DFT results

Mo2RuIr5Al4 (#139), +1.6% uniaxial strain along [100] / PBEsol (remark: without LO-TO splitting) / highest zone-center phonon frequency: 390 cm⁻¹
Y2ScAlN4 (#47) / PBEsol (remark: without LO-TO splitting) / highest zone-center phonon frequency: 659 cm⁻¹
LiK2BiF6 (#148) / HSE06 (remark: without LO-TO splitting) / highest zone-center phonon frequency: 463 cm⁻¹
Ag3Cu (#139) / EAM (force field) (remark: without LO-TO splitting) / highest zone-center phonon frequency: 187 cm⁻¹
Sb2AsBi9 (P1) / r2SCAN+rVV10 (remark: without LO-TO splitting) / highest zone-center phonon frequency: 157 cm⁻¹
Tl2TeCl2Br4 (#87) / vdW-DF-C09 (remark: without LO-TO splitting) / highest zone-center phonon frequency: 260 cm⁻¹
Pd2CuSn4 (#166), at 1 GPa / PBEsol (remark: without LO-TO splitting) / highest zone-center phonon frequency: 228 cm⁻¹
BaNiSn3 (#107), +2% biaxial strain in the (001) plane / PBEsol (remark: without LO-TO splitting) / highest zone-center phonon frequency: 200 cm⁻¹
KCdIrH6 (F-43m) / PBEsol (remark: without LO-TO splitting) / highest zone-center phonon frequency: 2035 cm⁻¹
Ruddlesden-Popper Sr2TiO4 (I4/mmm), +1.5% biaxial strain in the (110) plane / PET-OMAD-S (machine-learned potential) (remark: without LO-TO splitting) / highest zone-center phonon frequency: 535 cm⁻¹ [expt.: unstrained Sr2TiO4 (I4/mmm): highest zone-centre phonon 578 cm⁻¹ (powder, Raman)]
Bi3ScSe3Te3 (#160) / r2SCAN+D3(BJ) (remark: without LO-TO splitting) / highest zone-center phonon frequency: 244 cm⁻¹
Sr2AgCd (Amm2) / PBEsol (remark: without LO-TO splitting) / highest zone-center phonon frequency: 125 cm⁻¹
BI3 (#176), at 6 GPa / HSE06+D3 (remark: without LO-TO splitting) / highest zone-center phonon frequency: 736 cm⁻¹
Mg2PtCu (#225) / EAM (force field) (remark: without LO-TO splitting) / highest zone-center phonon frequency: 293 cm⁻¹
BaSeI (#71) / r2SCAN (remark: without LO-TO splitting) / highest zone-center phonon frequency: 279 cm⁻¹
La2NiGe3 (#25) / PET-OMat-S (machine-learned potential) (remark: without LO-TO splitting) / highest zone-center phonon frequency: 269 cm⁻¹